VGeO4 [No. 82] was studied in DFT-LDA, where its atomic volume equals 15.6 Å^3/atom. Within r2SCAN meta-GGA, Sr2TiRuO6 [No. 123] (P4/mmm order with 33% unlike pairs) is found to have an atomic volume of 12.0 Å^3/atom. Within r2SCAN meta-GGA, ordered Sc0.4In0.4Al0.2N [No. 160] (R3m order with 25% unlike pairs) is found to have an atomic volume of 11.3 Å^3/atom. Y4InS3 [I4/mmm] was studied in DFT-LDA, where its atomic volume equals 21.7 Å^3/atom. Within SCAN, B5PAs4 [No. 160] is found to have an atomic volume of 13.2 Å^3/atom. Within HSE06 hybrid DFT, Sc5RuPd4 [P4/mmm] is found to have an atomic volume of 17.6 Å^3/atom. Within HSE06 hybrid DFT, Ba2HfGeO6 [No. 123] is found to have an atomic volume of 13.0 Å^3/atom. ordered In0.5Ga0.5P [No. 156] (+1.5% biaxial strain in the (0001) plane) was studied in PET-OMat-S (machine-learned potential), where its atomic volume equals 24.2 Å^3/atom. Within GGA-PBEsol, Na2TaNbO6 [Imm2] is found to have an atomic volume of 12.3 Å^3/atom. VNO2F6 [Cmmm] (at 1 GPa) was studied in r²SCAN+D3(BJ), where its atomic volume equals 11.5 Å^3/atom. When KYS2 (R-3m) is measured, the volume is 25.54 Å³/atom (293 K, diffraction). Within r2SCAN meta-GGA, KYS2 [No. 166] is found to have an atomic volume of 25.9 Å^3/atom. Within N12, CsCl-type cobalt monosilicide (-1.6% uniaxial strain along [001]) is found to have an atomic volume of 10.7 Å^3/atom. Within PET-MAD-S 1.6 (machine-learned potential), Ta2TiNb3C6 [No. 156] is found to have an atomic volume of 13.9 Å^3/atom. Within GGA-PBEsol, Ba2CdSeO6 [Fm-3m] is found to have an atomic volume of 13.5 Å^3/atom. ZnAlAsSe [R3m] was studied in BEEF-vdW, where its atomic volume equals 23.9 Å^3/atom. Mg3SnPb2As3Sb3 [No. 8] was studied in PET-MAD-S 1.6 (machine-learned potential), where its atomic volume equals 31.9 Å^3/atom.